| formula | space group | case | observed | theory | remark | result |
|---|---|---|---|---|---|---|
| Al₄AsNP₂ | No. 25 | neutral P vacancy (VP) (site 2 of 2), supercell size: 32 atoms, reference: pure elements | - | PET-OMat-S (machine-learned potential) | - | defect formation enthalpy ΔHf 3.17 eV |
| Ta2Nb10Sn3As | Pmmm | Mg substituting for Sn (next to 10 Nb and 2 Ta), 1 in 6 | - | DFT-r2SCAN | - | lattice constant a 5.232 Å; b-axis length 5.282 Å; c-axis lattice parameter 10.51 Å; average nearest-neighbor distance at the 12-coordinate dopant site 2.942 Å; relative change in mean atomic volume -0.219 % |
| Rb₂S₄SnTh | No. 10 | neutral interstitial Th (Thᵢ), supercell of 32 atoms | - | DFT-r2SCAN | - | theoretical widest DOS gap near the Fermi level EF 0.928 eV; theoretical highest occupied to lowest unoccupied eigenvalue gap 0.928 eV |
| MoWNi8 | P2/m | - | - | PET-OMat-S (machine-learned potential) | - | mean atomic volume 12.0 Å^3/atom |
| Co₂MgZr₃ | No. 123 | (110) surface plane, 6.5-Å-thick slab | - | DFT-r2SCAN | doubtful | near-Fermi-level density of states (DOS, window half-width ≈ 0.2 eV) 0.702 states/eV per atom |
| Cd₃Mg₂S₃Te₂ | No. 160 | (112̄0) surface plane, 8.5-Å-thick slab | - | r2SCAN+D3(BJ) | - | surface energy γ 0.44 J m⁻² |
| NaLi2LaBi2 | C2/m | neutral Bi vacancy, 24-atom cell, from the pure elements | - | r2SCAN+rVV10 | doubtful: it includes the strain energy of another functional's geometry | defect formation enthalpy ΔHf 3.69 eV |
| Ca₂RaSb₂ | No. 164 | (101̄1) surface plane, 11.9-Å-thick slab | - | DFT-PBEsol | - | theoretical smallest direct gap 1.378 eV |
| Cd₂P₂Ra | No. 164 | - | - | DFT-PBEsol | - | hole eff. mass (directional harmonic avg.) 0.138 m0; GH 33.02 GPa; VRH-averaged elastic modulus E 82.90 GPa; second-order elastic constant C11 104.7 GPa; second-order elastic constant C12 31.37 GPa |
| AlGa₃In₂Sb₆ | No. 115 | - | - | DFT-r2SCAN | - | ΔEf -0.22 eV per atom |
| InMgNSc₂ | No. 123 | neutral Mg on the Sc site (MgSc), supercell of 30 atoms | - | DFT-HSE06 | - | near-Fermi-level density of states (DOS, window half-width ≈ 0.4 eV) 0.179 states/eV per atom |
| Ca₂GePt₂ | No. 43 | - | - | r2SCAN-L | - | near-Fermi-level density of states (DOS, window half-width ≈ 0.4 eV) 0.393 states/eV per atom |
| fluorite-type H₂Np | - | Ta substitutional on Np (TaNp), substituted fraction x = 1/16 | - | DFT (LDA) | not the ground state | near-Fermi-level density of states (DOS, window half-width ≈ 0.4 eV) 1.577 states/eV per atom; spin polarization ratio near the Fermi energy 78.57 %; net spin magnetization integrated over the cell 56.12 μ_B; maximum local spin moment 2.817 μ_B |
| ordered PbSe₀.₅Te₀.₅ | No. 31 | (100) surface plane, 4.5-Å-thick slab | - | DFT-HSE06 | - | mean NN distance 2.932 Å; slab thickness between the outermost nuclei 2.379 Å; shortest interatomic distance 2.851 Å |
| Al₆Au₂Pd | No. 71 | (100) surface plane, 6.3-Å-thick slab | - | r2SCAN+SOC | doubtful | near-Fermi-level density of states (DOS, window half-width ≈ 0.2 eV) 0.348 states/eV per atom |
| AgGaSeTe | No. 24 | Zn substitutional on Ga (ZnGa), substituted fraction x = 1/8 | - | DFT (LDA) | - | theoretical highest occupied to lowest unoccupied eigenvalue gap 0.000 eV |
| N₃O₂Zr₈ | No. 12 | Sn substitutional on Zr (SnZr) (next to 2 N and 2 O), substituted fraction x = 1/16 | - | DFT-HSE06 | - | near-Fermi-level density of states (DOS, window half-width ≈ 0.4 eV) 0.329 states/eV per atom |
| Ti4CoBi2 | C2/c | neutral Bi vacancy, 28-atom cell, from the pure elements | - | PET-OMat-S (machine-learned potential) | - | defect formation enthalpy ΔHf 2.62 eV |
| Ge₄O₉Pb | No. 188 | - | Ge4O9Pb (C2): volume = 12.59 Å³/atom (diffraction) | MACE-MPA-0 (machine-learned potential) | - | mean atomic volume 14.3 Å^3/atom |
| Hf₂S₄Te₂V | - | N substitutional on S (N_S) (next to 1 Hf and 2 V) in a sheet, substituted fraction x = 1/12 | - | HISS | doubtful: this k-mesh is coarse for a metal | vacuum work function 5.86 eV |
| Cr₃Mo₄ | No. 139 | - | - | DFT-r2SCAN | - | lattice constant a 3.031 Å; c-axis lattice parameter 21.19 Å; density ρ 9.210 g/cm3; mean NN distance 2.594 Å; shortest interatomic distance 2.562 Å |
| PdS | No. 131 | - | PdS (tetragonal, P42/m): density = 6.7 g/cm³ (298 K) | DFT-r2SCAN | - | lattice constant a 3.498 Å; c-axis lattice parameter 6.165 Å; density ρ 6.098 g/cm3; mean NN distance 2.331 Å; shortest interatomic distance 2.331 Å |
| MnRh₂Sc | No. 225 | - | - | SevenNet-l3i5 (machine-learned potential) | - | mean atomic volume 15.5 Å^3/atom |
| In₂Pt | No. 225 | - | - | WC | - | theoretical band-gap energy 0.00 eV |
| Sc2Ni9Ga | P4/mmm | Zn substituting for Ni (site 3 of 4), 1 in 36 | - | PET-OMat-S (machine-learned potential) | - | substitutional energy -0.26 eV |
| GePt₅Sc₂ | No. 55 | Lu substitutional on Sc (LuSc), substituted fraction x = 1/8 | - | DFT-HSE06 | doubtful: the cells may differ in a second way, such as a distortion that only some of them made, so their differences needn't come from the stated change | near-Fermi-level density of states (DOS, window half-width ≈ 0.4 eV) 0.410 states/eV per atom |
| Bi₂CaIn₃ | No. 15 | (001) surface plane, 13.2-Å-thick slab | - | HISS | doubtful: it includes the strain energy of another functional's geometry | surface energy γ 0.39 J m⁻² |
| GeN₂Sr₆ | No. 12 | - | - | rev-vdW-DF2 | - | theoretical band-gap energy 0.00 eV |
| AlBaGeZn₂ | No. 107 | neutral Zn vacancy (VZn), supercell of 25 atoms | - | DFT-r2SCAN | - | mean radial displacement of the defect's first coordination shell (positive outward) 0.114 Å; displacement d_max of the most displaced host atom 0.203 Å |
| Ba₂CaS₄Sr | No. 10 | P substitutional on S (PS) (next to 3 Ba, 1 Ca and 2 Sr), substituted fraction x = 1/16 | - | PBEsol+D3 | - | theoretical widest DOS gap near the Fermi level EF 1.487 eV; theoretical highest occupied to lowest unoccupied eigenvalue gap 0.000 eV |
| V3Al | Fm-3m | (110) surface, 6.4 Å film | - | DFT-r2SCAN | - | vacuum work function 4.62 eV |
| SbTi | No. 198 | - | - | MS2 | - | near-Fermi-level density of states (DOS, window half-width ≈ 0.4 eV) 0.582 states/eV per atom |